DFT results

Cs12Bi3Sb (Pm-3m) / PBE / E_form: -0.33 eV per atom
Co-Ni-Cu compound Co2Ni2Cu (Immm) / EAM (force field) / arithmetic mean of the Voigt and Reuss shear moduli: 71.98 GPa / E_VRH: 188.9 GPa
3C-AlN(110) surface, 6.2 Å film / HSE06@PBE / calculated minimum direct band gap: 3.916 eV [measured: AlN (F-43m): smallest direct gap 5.93 eV (film, spectroscopic ellipsometry)]
Na6PBi (P-6m2) / AM05 / calculated HOMO-LUMO energy gap ΔE_HL: 0.000 eV
Ge2SSe (Pmn21), neutral S-on-Se antisite, under +2.4% of biaxial strain in the (010) plane (on the ordered crystal's own axes), 32-atom cell, from the pure elements / LDA (remark: doubtful: it includes the strain energy of another functional's geometry) / formation energy: -0.19 eV
W3MoTeSe7 (Pm) / optB86b-vdW (remark: doubtful: it includes the strain energy of another functional's geometry) / E_form: -0.44 eV per atom
rutile-type SiO2, neutral missing Si atom, 24-atom cell, Si-rich / r2SCAN (remark: doubtful: it includes the strain energy of another functional's geometry) / formation energy: 15.01 eV
cuprostibite (Cu2Sb), (100) surface, 5.9 Å film / PBEsol / surface energy σ: 1.05 J m⁻²
Cr-Tl compound Cr2Tl (I4/mmm), neutral missing Tl atom, 27-atom cell / AM05 / density of states within about 0.4 eV of the Fermi energy: 0.968 states/eV per atom
calcium molybdenum tungsten oxide Ca2MoWO8 (I-4) / LDA / E_form: -2.91 eV per atom
Co-Cu compound Co2Cu (I4/mmm) / PBE / magnetization M: 1.06 μB per atom
scandium aluminum nitride ScAlN2 (P4/mmm), (110) surface, 10.7 Å film / HSE06 / calculated energy band gap: 2.51 eV
Ta-Nb-Bi compound TaNbBi2 (Imm2), (010) surface, 7.8 Å film / PBE / mean nearest-neighbour (NN) spacing: 2.832 Å / slab thickness d between the centres of the outermost atoms: 8.508 Å / smallest interatomic separation: 2.589 Å
NiAs-type MgS, Ag-for-Mg substitution, 1 in 18 / PBE (remark: doubtful) / calculated widest DOS gap near the Fermi level E_F: 2.632 eV
iridium ruthenium nickel germanide IrRu2NiGe2 (P-4m2), (001) surface, 18.7 Å film / PBEsol / calculated energy band gap: 0.00 eV
wurtzite GaN, neutral Ga self-interstitial, under +0.75% of biaxial strain in the (0001) plane, 36-atom cell / PW91 / calculated widest DOS gap near the Fermi level E_F: 1.093 eV / calculated HOMO-LUMO energy gap ΔE_HL: 0.000 eV [measured: undoped GaN (2H, P63mc): band gap 3.4 eV]
palladium bromide PdBr2 (R-3m), ultrathin sheet, 1 layer / LDA / density of states within about 0.2 eV of the Fermi energy: 2.063 states/eV per atom
CaCH2O3Cl (C2/m), neutral Cl vacancy, 32-atom cell / PBEsol / total spin magnetic moment of the cell: 1 Bohr magnetons / largest on-site spin moment: 0.093 Bohr magnetons
BN (P-6m2), neutral missing B atom (site 1 of 2), 48-atom cell, B-rich / MACE-MPA-0 (machine-learned potential) (remark: doubtful: it includes the strain energy of another functional's geometry) / formation energy: 6.72 eV
hafnium zirconium nitride Hf3Zr2N5 (Immm) / PBE / density of states within about 0.4 eV of the Fermi energy: 0.309 states/eV per atom
MoSeTe (Pmn21) / PBE+D3(BJ) / density of states within about 0.4 eV of the Fermi energy: 0.346 states/eV per atom
Co-Cu-Au-In compound CoCu2Au3In6 (P2/m) / PBE / E_form: -0.05 eV per atom
tungsten molybdenum silicide W3MoSi8 (Immm), neutral missing Si atom (site 3 of 3), 36-atom cell, from the pure elements / PBE / formation energy: 2.52 eV
zinc rhodium oxide ZnRh2O4 (Fd-3m) / PBE (remark: doubtful) / E_form: -0.95 eV per atom
L12 LaPd3 (Pm-3m) / r2SCAN (remark: doubtful) / density of states within about 0.2 eV of the Fermi energy: 0.225 states/eV per atom
strontium titanium oxide SrTiO3 (P4/mmm), vanadium-for-Ti substitution, under +1.5% of biaxial strain in the (001) plane, 25% V / AM05 (remark: doubtful: the moment doesn't fit the electron count, so bands are partly filled on this k-mesh) / total spin magnetic moment of the cell: 0.788 Bohr magnetons / largest on-site spin moment: 0.550 Bohr magnetons
HgIn2S4 (Fd-3m) / PBE+D3(BJ) / E_form: -0.75 eV per atom
NbW2Mo (P2/m), Hf substituting for Nb, under +1% of biaxial strain in the (001) plane (on the ordered crystal's own axes), 25% Hf / PBE / density of states within about 0.4 eV of the Fermi energy: 0.486 states/eV per atom
PbCdHgSeTe2 (Cm) / r2SCAN / mean nearest-neighbour (NN) distance of cadmium for a coordination number of 4: 2.820 Å / mean nearest-neighbour (NN) distance of mercury for a coordination number of 4: 2.917 Å
Sc2Se2Te (R3m), ultrathin sheet, 1 layer / LDA (remark: doubtful) / CBM depth below vacuum: 5.26 eV
Pt-Zn compound Pt3Zn, (111) thin film, about 9 Å thick, with Li for the outermost Zn / r2SCAN / density of states within about 0.2 eV of the Fermi energy: 0.922 states/eV per atom
silver copper tin selenide AgCuSnSe3 (Cm), (010) surface, 4.1 Å film / PBEsol / surface energy σ: 0.32 J m⁻²